{"compound": "NaO", "space_group": "P-6m2", "method": "r²SCAN", "atomic volume [Å³ per atom]": 12.4, "experimental value": "NaO (P-62m): volume = 12.40 Å³/atom (diffraction)"}
{"compound": "Sr₂ScZrO₆", "space_group": "P2₁/c, #14", "system": "(010) surface, t_film = 11.6 Å", "method": "r²SCAN", "average nearest-neighbor distance ⟨dNN⟩ [Å]": 2.136, "film thickness (nucleus to nucleus) [Å]": 10.64, "shortest interatomic distance d_min [Å]": 1.961}
{"compound": "Zr₃SnTe₈", "space_group": "P6₃mc, #186", "system": "V_{Zr}×, 24-atom supercell, referenced to the pure elements", "method": "r²SCAN", "defect formation energy [eV]": 3.82}
{"compound": "RhNi₃", "space_group": "I4/mmm, #139", "system": "(100) surface, t_film = 3.5 Å", "method": "HSE06", "computed band-gap energy [eV]": 0.00}
{"compound": "LaCu₂AsP", "space_group": "Cmcm, #63", "method": "r²SCAN", "density ρ [g/cm3]": 6.913, "average nearest-neighbor distance ⟨dNN⟩ [Å]": 2.529, "cell parameter a [Å]": 5.642, "cell parameter along the b axis [Å]": 11.29, "c-axis length [Å]": 5.609, "average bond length from P to its 4 closest atoms [Å]": 2.343}
{"compound": "PbSi8C", "space_group": "Cm", "method": "LDA", "computed band-gap energy [eV]": 0.00}
{"compound": "Ti₆RhCu", "space_group": "I4/mmm, #139", "method": "PBEsol", "remark": "without LO-TO splitting", "highest-frequency Γ mode without LO–TO splitting [cm⁻¹]": 301}
{"compound": "P₄N₃Cl₁₁", "space_group": "R3, #146", "system": "C_{N}, 1 out of 6", "method": "PBEsol+D3", "cell spin magnetic moment [μB]": 1, "maximum atom-resolved spin moment [μB]": 0.522}
{"compound": "Ta₂Nb₂CN", "space_group": "P3m1, #156", "method": "PBEsol", "B0 [GPa]": 261}
{"compound": "VMo₂CrN₄", "space_group": "P3m1, #156", "system": "Ta_{V}, 1 out of 4", "method": "HSE06", "remark": "doubtful: it includes the strain energy of another functional's geometry", "substitution energy [eV]": -2.07}
{"compound": "Ga₆AlAsSb₆", "space_group": "R3m, #160", "system": "V_{Sb}× (site 1 of 6), periodic cell with 42 atoms", "method": "PBEsol", "electronic DOS in a window of about ±0.4 eV centered on the Fermi energy [states/eV per atom]": 0.178}
{"compound": "Cd2ZrScBi2", "space_group": "P-4m2", "method": "vdW-DF-cx", "electronic DOS in a window of about ±0.4 eV centered on the Fermi energy [states/eV per atom]": 0.625}
{"compound": "GeSbSe", "space_group": "C2/m, #12", "system": "isolated sheet, 1L", "method": "HSE06+D3", "E_vac − E_CBM [eV]": 4.04}
{"compound": "Y₂Au₂In", "space_group": "P4/mbm, #127", "system": "V_{Y}×, periodic cell with 30 atoms", "method": "PBEsol", "electronic DOS in a window of about ±0.4 eV centered on the Fermi energy [states/eV per atom]": 0.617}
{"compound": "Ba₄GeP", "space_group": "Fddd, #70", "system": "Sb_{Ge}, 1 out of 4", "method": "LDA", "electronic DOS in a window of about ±0.4 eV centered on the Fermi energy [states/eV per atom]": 1.056}
{"compound": "Mg2NiGa3", "space_group": "Cmcm", "system": "(010) surface, 12.7 Å film", "method": "LDA", "work function [eV]": 4.00}
{"compound": "Nb₂W₅", "space_group": "R3̄m, #166", "system": "(0001) surface, t_film = 12.9 Å", "method": "HSE06", "computed band-gap energy [eV]": 0.00}
{"compound": "ordered Cd₀.₂Zn₀.₈O", "space_group": "I4̄m2, #119", "system": "Hg_{Zn} (site 1 of 2), 1 out of 20", "method": "r²SCAN", "cell parameter a [Å]": 3.292, "c-axis length [Å]": 23.58, "mean dopant-site bond length (CN = 4) [Å]": 2.242, "change in average atomic volume [%]": 1.587}
{"compound": "Rb2PdO2", "space_group": "Immm", "system": "(010) surface, 12.3 Å film", "method": "MS0", "computed band-gap energy [eV]": 0.91}
{"compound": "LaZn₄", "space_group": "Cmcm, #63", "system": "(110) surface, t_film = 5.3 Å", "method": "HSE06", "computed band-gap energy [eV]": 0.00}
{"compound": "PbTe", "space_group": "P6₃/mmc, #194", "method": "PBEsol", "ΔEf [eV atom⁻¹]": -0.33, "experimental value": "PbTe (Fm-3m): formation enthalpy = -70.6 kJ/mol (at 298 K)"}
{"compound": "full-Heusler CrCo₂Ga", "system": "Ge_{Ga}, 1 out of 8", "method": "MACE-MPA-0 (machine-learned potential)", "substitution energy [eV]": 0.12}
{"compound": "LaZrNi₈B₂", "space_group": "P6/mmm, #191", "method": "r²SCAN+SOC", "electronic DOS in a window of about ±0.4 eV centered on the Fermi energy [states/eV per atom]": 0.576}
{"compound": "Nb₅W₄", "space_group": "I4/mmm, #139", "system": "(110) surface, t_film = 13.7 Å", "method": "r²SCAN", "electronic DOS in a window of about ±0.2 eV centered on the Fermi energy [states/eV per atom]": 0.853}